DFT results

compound; space group; system; theory; result; lab value
CaGe; Cmcm; -; r2SCAN; bulk elastic modulus 52 GPa; -
monoclinic HLiO3PTl; C2; -; HSE06+D3; net magnetization 0.00 μ_B/atom; -
hexagonal AlB6Hf2; P6/mmm; (0001)-oriented surface; r2SCAN; work function φ 4.72 eV; -
monoclinic CaCrO5P; C2/c; -; r2SCAN+U; cell volume per atom 11.2 Å³ per atom; -
monoclinic Bi5KS8; C2/m; (20-1)-oriented surface; r2SCAN; surface energy 0.15 J/m^2; -
rock-salt BrNa; Fm-3m; -; r2SCAN; "G 14 GPa; modulus of elasticity 34 GPa"; shear modulus = 11.6 GPa, Young's modulus = 30 GPa (polycrystal, 298 K)
A-type O3Y2; P-3m1; -; evGW0; theoretical Eg 6.57 eV; O3Y2 (cubic, Ia-3): band gap = 5.6 eV
tetragonal CsN3; -; -; r2SCAN; enthalpy of formation -0.19 eV/atom; formation enthalpy = -19.66 kJ/mol, or -0.05095 eV/atom (298.15 K, National Bureau of Standards evaluation of thermochemical measurements)